First-principles data

| compound | space group | functional | volume [Å³ per atom] | expt. |
|---|---|---|---|---|
| Mn₁₃Ge₂I₂₄ | P-1 | r2SCAN+U+rVV10 | 34.1 | - |
| Li3LaAs2 | P-3m1 | r2SCAN | 19.3 | - |
| Ba₂Nb₂O₇ | Imma | r2SCAN+rVV10 | 14.7 | - |
| TlCuGaO4 | P21/m | r2SCAN | 12.1 | - |
| Mo13N24 | R-3m | r2SCAN+rVV10 | 9.4 | - |
| Ca₄SnAs₄ | P2₁2₁2₁ | r2SCAN | 26.0 | - |
| Zn₂SnSiAs₄ | I-4 | r2SCAN+rVV10 | 23.1 | - |
| Sr4GeTe2 | I-42d | r2SCANh | 34.5 | - |
| NbV27S48 | C2/m | r2SCAN | 17.9 | - |
| AgCuBeSiTe₄ | I-4 | HSE06 | 26.6 | - |
| CsPd₃Se₃ | Fmmm | r2SCAN | 27.6 | - |
| VPt₂N | R3m | r2SCAN | 12.8 | - |
| CaCoPt₄AuSn | Pmmn | r2SCAN | 16.8 | - |
| K₅Na₂₄ | I-43m | r2SCAN | 43.6 | - |
| Zr2N2Te | C2/c | r2SCAN+rVV10 | 18.8 | - |
| Sn₅O₆ | P2₁/c | r2SCAN | 17.7 | - |
| CoNi₂Sn₂S₂ | C2/m | r2SCAN | 16.1 | - |
| LaInPb5 | Cm | r2SCAN | 30.2 | - |
| Mn(AsF₆)₂ (manganese(II) hexafluoroarsenate) | P2₁ | r2SCAN+U+rVV10 | 12.3 | - |
| CaZr₃N₃H | Pm-3m | r2SCAN | 12.5 | - |
| CaLa₂Ga | P4/mmm | r2SCAN | 30.5 | - |
| CaV₄O₈ | Cm | r2SCAN+U | 11.2 | - |
| Magnéli phase V₅O₉ | P-1 | r2SCAN | 10.0 | volume = 10.00 Å³/atom (diffraction) |
| BiMg3Al5Te9 | P1 | r2SCAN+rVV10 | 32.3 | - |